First-principles data

1. lead magnesium selenide (PbMg4Se5) in Imm2, #44, lattice fixed to that of PbCd4Se5: LDA calculated band gap 1.56 eV
2. ordered W0.5Mo0.5O3 in P4/mmm, #123: PET-OMAD-S (machine-learned potential) bulk modulus 226 GPa
3. LiNO3 (lithium nitrate) in R-3c, #167: HSE06@PBE calculated smallest direct gap 5.750 eV
4. lanthanum yttrium lutetium oxide (La2YLuO6) in Pm, #6, uniaxial [100] strain of -1.5%: MACE-MPA-0 (machine-learned potential) volume 14.8 Å³/atom
5. MgSiN2 (magnesium silicon nitride) in R3m, #160: HSE06@PBE calculated smallest direct gap 2.788 eV; vs experiment: MgSiN2 (Pna21): smallest direct gap = 6.35 eV (film, optical transmittance)
6. Pt2CuAl intermetallic in P4/mmm, #123, uniaxial [001] strain of +1.2%: MACE-MPA-0 (machine-learned potential) (remark: without LO-TO splitting) highest zone-center phonon frequency 242 cm-1
7. LaOs4Bi12 in Im-3: PET-MAD-S 1.6 (machine-learned potential) volume 27.1 Å³/atom
8. Pb2Cs2Cl5Br in Cmmm, #65, strained +1.5% in shear between [010] and [100]: PBE0@PBE calculated band gap 3.27 eV
9. B1 silver chloride, (110) biaxial strain, ε∥ = +3%, ε⊥ = 0: HSE06@PBE calculated band gap 2.32 eV; vs experiment: unstrained AgCl (Fm-3m): band gap = 3.0 eV
10. Zn2SnO4 (zinc orthostannate) in Pbam, #55, (001) biaxial strain, ε∥ = +1%, ε⊥ = 0: HSE06@PBE calculated smallest direct gap 2.933 eV
11. ordered Hg0.5Zn0.5 in R-3m, #166: LDA (remark: doubtful: it relaxed to a cell whose proportions differ from the given one's by over 8%) density of states within about 0.2 eV of the Fermi level 0.326 states/eV per atom, mean Fermi velocity 13.14 10⁵ m/s
12. titanium vanadium chromium carbide (Ti4VCrC4) in C2/m, #12, biaxially strained by -3.6% in the (001) plane: LDA density of states within about 0.2 eV of the Fermi level 0.462 states/eV per atom, energy relative to the unstrained cell 44.60 meV/atom, mean in-plane stress, positive in tension -19.94 GPa
13. FeB-type hafnium monosilicide: SevenNet-l3i5 (machine-learned potential) volume 17.2 Å³/atom; vs experiment: volume = 16.97 Å³/atom (diffraction)
14. rock-salt CaS in Fm-3m, +0.75% biaxial strain in the (001) plane: optB88-vdW calculated smallest direct gap 3.163 eV; vs experiment: unstrained CaS (NaCl type, Fm-3m): smallest direct gap = 5.34 eV (single crystal, 2 K, direct gap at X point)
15. ordered PbS0.5Se0.5, 2D form, +1% in-plane uniaxial strain perpendicular to the shortest lattice vector: GGA-PBE lattice constant a 4.311 Å, lattice constant b 4.418 Å, mean distance to the nearest neighbour 2.760 Å, height between the outermost atoms 2.809 Å, shortest distance from S to its first shell of neighbours 2.701 Å, longest distance from S to its first shell of neighbours 3.290 Å
16. HfZr4S5Se5 in P3m1, on the lattice of HfTi4S5Se5: PBE+D3(BJ) calculated band gap 0.00 eV